Crystal, Symmetry, Case, Theory, Remark, Result, observed
ordered Sn₀.₂₅Si₀.₂₅Ge₀.₅, I4̄2d, -, HSE06@PBE, -, theoretical lowest direct bandgap 1.029 eV, -
HfSi₂CGe₂, P3m1, -, r²SCAN, doubtful: it includes the strain energy of another functional's geometry, formation energy from the elements 0.2 eV per atom, -
TiTaSeTe3, P3m1, on the lattice of WTaSeTe3, PBEsol, -, theoretical band-gap energy 0.0 eV, -
HfSnS₂Se₂, -, "2D sheet, +2% in-plane uniaxial strain perpendicular to the shortest lattice vector, other dimensions fixed", HSE06, -, theoretical band-gap energy 0.5 eV, -
CsInO₂, P6₃/mmc, at a pressure of 8 GPa, PBEsol, without LO-TO splitting, highest phonon wavenumber at q = 0 (without LO–TO splitting) 502 1/cm, -
In6P5As, P3m1, -, PBEsol+D3, -, theoretical band-gap energy 0.4 eV, -
CuCr2S4, P2/m, -, MACE-MPA-0 (machine-learned potential), -, total-energy difference E − E_Fd3̄m 106.4 meV/atom, -
SnGe₂STe₂, Cm, +2% uniaxial strain parallel to [010], PBE, -, theoretical lowest direct bandgap 0.641 eV, -
ordered Ba₀.₅Ca₀.₅SnO₃, I4̄2m, -, PBE, -, theoretical band-gap energy 1.6 eV, -
TiWNbC₂, R3m, -, r²SCAN, -, volume per atom 12 Å^3/atom, -
ordered ZnS₀.₅Se₀.₅, R3m, -, HSE06@PBE, -, theoretical lowest direct bandgap 2.359 eV, -
ordered Ga₀.₇₅Al₀.₂₅N, P3m1, +1.6% uniaxial strain parallel to [0001], GFN1-xTB (tight binding), -, volume per atom 13 Å^3/atom, -
Na₂MgSe₂, Ibam, -2.4% uniaxial strain parallel to [001], PET-OMat-S (machine-learned potential), -, strain energy per atom 1.311 meV/atom; uniaxial stress (tension positive) -0.674 GPa, -
ordered InTe₀.₅Se₀.₂₅S₀.₂₅, P3m1, -, PBE+D3(BJ), -, a-axis length 4.148 Å; length of lattice vector c 16.95 Å; D_calc 5.428 g/cm³; average nearest-neighbor distance 2.722 Å; min. Se–1NN distance 2.689 Å; largest Se–ligand distance in the first coordination shell 2.689 Å, -
Fe₂CoNiB₄, Pm, shear strain of +3.6% between the [001] and [010] directions, PBEsol, -, density of electronic states g(E) within roughly 0.4 eV on either side of the Fermi level 0.568 states/eV per atom; near-EF spin polarization -34.03 %; maximum site-projected spin moment 0.780 μ_B; strain energy per atom 6.460 meV/atom; shearing stress (τ) 7.507 GPa, -
hexagonal Lu₂O₃, -, (0001)-plane biaxial strain: -0.75%, PBE+D3, -, volume per atom 13 Å^3/atom, unstrained Lu2O3 (I213): volume = 13.94 Å³/atom (diffraction)